crystal & symmetry & system & theory & remark & result & experiment \\
\hline
S2Se2TaW & No. 187 & neutral missing tantalum atom, 24-atom supercell, elemental reference states & SevenNet-l3i5 (machine-learned potential) & doubtful: it includes the strain energy of another functional's geometry & energy of formation 4.79 eV & - \\
monoclinic NaOH & P21/m & Cl substituting for O, 1 in 8 & GGA-PBE & doubtful & net spin magnetisation per cell 0.122 Bohr magnetons; maximum atom-resolved spin moment 0.010 Bohr magnetons & - \\
AlGa2In2P5 & No. 8 & neutral lithium in an interstitial position, supercell size: 30 atoms & PBE+D3(BJ) & doubtful & net spin magnetisation per cell 0.000 Bohr magnetons; maximum atom-resolved spin moment 0.000 Bohr magnetons & - \\
NbCo3 & P63/mmc & (0001) surface, 6.2 Å film & GGA-PBE & - & average nearest-neighbor distance 2.491 Å; film thickness (nucleus to nucleus) 4.062 Å; shortest interatomic distance 2.444 Å & - \\
SnZnTe2 & R3m & - & MACE-MPA-0+D3(BJ) (machine-learned potential) & - & C44 9.52 GPa; Poisson's ratio ν_H in the Hill approximation 0.299 & - \\
AsIn4P3 & No. 215 & neutral indium-on-arsenic antisite defect, supercell size: 32 atoms & GGA-PBEsol & doubtful: the moment doesn't fit the electron count, so bands are partly filled on this k-mesh & net spin magnetisation per cell 0.887 Bohr magnetons; maximum atom-resolved spin moment 0.132 Bohr magnetons & - \\
(110)-oriented Pb2SSe surface & No. 123 & 9.2 Å thick & GGA-PBE & - & γ_surf 0.23 J m-2 & - \\
CoMnP & No. 62 & - & MACE-MPA-0 (machine-learned potential) & - & volume per atom 11.3 Å^3/atom & volume 11.64 Å³/atom (diffraction) \\
AsPSc2 & No. 123 & - & GGA-PBEsol & - & largest normal-mode wavenumber at the simulation cell's Brillouin-zone center 295.8 cm⁻¹; mixing energy relative to ScAs and ScP in the Fm-3m structure 11.58 meV/atom & - \\
cobalt (Co) & No. 225 & (001) face, 5.2 Å thick & SevenNet-0 (machine-learned potential) & - & γ_surf 2.50 J m-2 & Co (Fm-3m): mean surface energy 2.282 J/m² (high temperature, near melting point) \\
Br3CdCl3Cs2Zn & No. 156 & - & GGA-PBE & - & density ρ 3.880 g/cm^3; average nearest-neighbor distance 2.831 Å; unit-cell parameter a 7.676 Å; c-axis lattice parameter 6.623 Å; Cd–neighbour distance averaged over the 6 closest atoms 2.727 Å; Zn–neighbour distance averaged over the 6 closest atoms 2.596 Å & - \\
PtSi4Ti3 & No. 6 & - & GGA-PBEsol & - & electronic DOS in a window of about ±0.4 eV centered on the Fermi energy 0.609 states/eV per atom & - \\
Pd2SSe3 & No. 7 & arsenic-for-selenium substitution (site 2 of 3), with 8.33% arsenic & rev-vdW-DF2 & - & unit-cell parameter a 6.159 Å; unit-cell parameter b 6.127 Å; c-axis lattice parameter 6.152 Å; average nearest-neighbor distance at the 3-coordinate dopant site 2.500 Å; relative variation of the volume per atom -7.087 % & - \\
Al2Ge2O7 & C2/c & (001) surface, 9.1 Å film & SevenNet-0 (machine-learned potential) & - & γ_surf 1.05 J m-2 & - \\
Al3GaN4 & Pm-3m & Sn substituting for Ga, 1 in 4 & LDA & doubtful & net spin magnetisation per cell 0.000 Bohr magnetons; maximum atom-resolved spin moment 0.000 Bohr magnetons & - \\
LiI & Fm-3m & (110) surface, 4.2 Å film & HSE06@PBE & - & CBM depth below vacuum 1.90 eV & LiI (Fm-3m): electron affinity 1.4 eV \\